| compound | space group | method | result | experiment |
|---|---|---|---|---|
| monoclinic Ac₂NiSnO₆ | P2₁/c, no. 14 | HSE06 | largest sphere-integrated Ni moment magnitude 1.72 Bohr magnetons | - |
| monoclinic Ag₂Au₅Al₂ | C2/m, no. 12 | r2SCAN | elastic constant C44 27.5 GPa; elastic constant C55 27.1 GPa; elastic constant C66 36.0 GPa; elastic constant C15 -7.6 GPa; elastic constant C25 -14.6 GPa; elastic constant C35 -18.7 GPa | - |
| Cu2ZrTeSeS | C2/m | r2SCAN | absorption cross section per particle volume (C_abs/V) for a small sphere immersed in water, 400 to 700 nm 11 μm²/μm³; absorption cross section per particle volume (C_abs/V) for a small sphere immersed in water, 700 to 1350 nm 1.6 μm²/μm³ | - |
| trigonal MgCdS₂ | P3m1, no. 156 | r2SCAN | volume per atom 21.6 Å³/atom | - |
| rhombohedral BaCaN | R3m, no. 160 | r²SCAN+rVV10 | Ca–N nearest-neighbor distance 2.49 angstrom; Ba–N nearest-neighbor distance 2.66 angstrom | - |
| tetragonal ScSn₂ | I4₁/amd, no. 141 | r2SCAN | color coordinate L* 81; a* value 2; b* value 3; C* 3 | - |
| trigonal K₂Pa(PO₄)₂ | P-3, no. 147 | r2SCAN | average Bader volume per K atom 20.6 Å3; average Bader volume per Pa atom 17.9 Å3; average Bader volume per P atom 2.8 Å3; average Bader volume per O atom 17.6 Å3 | - |
| Pt2CuSn | Pmmn | r2SCAN | unscreened Drude ħω_p 7.18 eV; lowest bare plasma energy over all polarisations 5.78 eV; lowest plasmon excitation energy 16.21 eV; −ε_1/ε_2 at 633 nm 0.32; total solar absorptance of an opaque surface 36 %; luminous transmittance T_lum for a 10 nm thin film 36 % | - |
| monoclinic Pd₂Cu₃Ag₂ | C2/m, no. 12 | r2SCAN | ρλ figure of merit along the worst transport axis 14.6 ×10⁻¹⁶ Ω m² | - |
| La2YMg6 | P6/mmm | r2SCAN | NN Mg–Mg separation 3.03 angstrom; NN La–La separation 3.37 angstrom; NN Y–Y separation 3.37 angstrom | - |
| tetragonal CuAu₆Ge | I4/mmm, no. 139 | r2SCAN | number of 4p electrons per germanium atom in filled states 3.0; occupied Ge 4p band center relative to the Fermi level -4.52 eV | - |
| orthorhombic Cs₂ZrAs₂ | Ibam, no. 72 | r²SCAN+rVV10 shifted to the HSE06 gap | RI at 589 nm (along a) 2.67; index of refraction for b-polarized light (589 nm) 2.76; refractive index n in the crystallographic c direction at λ = 589 nm 1.93 | - |
| tetragonal RhPd₆Pt | P4/mmm, no. 123 | r2SCAN | mean local plus induced spin moment per Rh atom 1.27 Bohr magnetons; mean local plus induced spin moment per Pt atom 0.32 Bohr magnetons | - |
| rhombohedral Mg₃Cu₇Zn₂ | R-3m, no. 166 | r2SCAN | average Bader volume per Mg atom 6.4 Å3; average Bader volume per Cu atom 16.9 Å3; average Bader volume per Zn atom 16.0 Å3 | - |
| body-centered cubic elemental rubidium | - | r2SCAN | volume per atom 94.8 Å³/atom | volume = 88.56 Å³/atom (90 K, diffraction) |
| ZnGa12Al6 | R-3 | r2SCAN | unscreened Drude ħω_p 6.95 eV; lowest bare plasma energy over all polarisations 6.26 eV; lowest plasmon excitation energy 14.11 eV; −ε_1/ε_2 at 633 nm 2.2; total solar absorptance of an opaque surface 11 %; luminous transmittance T_lum for a 10 nm thin film 9 % | - |
| hexagonal Mn₂GaN | P6₃/mmc, no. 194 | r2SCAN | maximum sphere-projected spin moment 3.04 Bohr magnetons; total energy of the lowest non-AM ordering minus that of the lowest AM ordering -136 meV per magnetic atom | - |
| tetragonal Sn₄SbAs₅ | I4/mmm, no. 139 | r2SCAN | ε_1 at 633 nm -29; Im(ε) at 633 nm 43 | - |
| monoclinic La₂Ru₂Zn₃ | C2/m, no. 12 | r2SCAN | number of 3d electrons per zinc atom in filled states 9.9; occupied Zn 3d band center relative to the Fermi level -7.05 eV | - |
| orthorhombic MgTaPt₂ | Pmm2, no. 25 | r2SCAN | color coordinate L* 78; a* value 2; b* value 8; C* 8 | - |
| trigonal AcIn(PO₄)₂ | P-3, no. 147 | r2SCAN | enthalpy of formation -2.76 eV/atom | - |
| trigonal Ag₇Au₃Zn | P3m1, no. 156 | r2SCAN | interband contribution to ε_2 at 3 eV 3.1; interband contribution to ε_2 at 5 eV 4.1 | - |
| rhombohedral Ca₃Pt₈Sb | R3m, no. 160 | r2SCAN | volume per atom 18.8 Å³/atom | - |
| BiCu3O2(SeO3)2Br | Pmmn | r²SCAN+U+rVV10 | magnetisation μ_0M 0.16 T | - |